[r2SCAN] cubic NaTaO3 (Pm-3m): atomic volume = 12.3 Å³/atom; vs experiment: volume 12.15 Å³/atom (diffraction)
[PET-OMat-S (machine-learned potential)] Co4Hf4Ge7 (I4/mmm), +1% biaxial strain in the (001) plane: atomic volume = 15.3 Å³/atom
[PBEsol] K3LiO2 (Pn-3m), at 4 GPa: atomic volume = 17.2 Å³/atom
[PET-MAD-S 1.6 (machine-learned potential)] NaLiGa2Te4 (I-42m): atomic volume = 32.0 Å³/atom
[BLYP] L12 Pt3Ni (Pm-3m): atomic volume = 15.4 Å³/atom
[MACE-MPA-0 (machine-learned potential)] Sr2HfPbO6 (Fm-3m), at 4.5 GPa: atomic volume = 14.4 Å³/atom
[vdW-DF2] ScAlO3 (R3m): atomic volume = 11.1 Å³/atom; vs experiment: ScAlO3 (Pnma): volume 9.30 Å³/atom (diffraction)
[revPBE] RbAuO2 (Cmcm), (001) in-plane biaxial strain of +1.6%: atomic volume = 25.4 Å³/atom; vs experiment: unstrained RbAuO2 (Cmcm): volume 20.89 Å³/atom (diffraction)
[PBEsol] Cu2ZnO4 (I4_1/amd): atomic volume = 10.9 Å³/atom
[r2SCAN] SnGe3Te4 (C2/m): atomic volume = 28.0 Å³/atom
[LDA] Sn3Pb2Si (P3m1): atomic volume = 31.9 Å³/atom
[PBE] Os (P63/mmc): atomic volume = 14.2 Å³/atom; vs experiment: volume 13.98 Å³/atom (diffraction)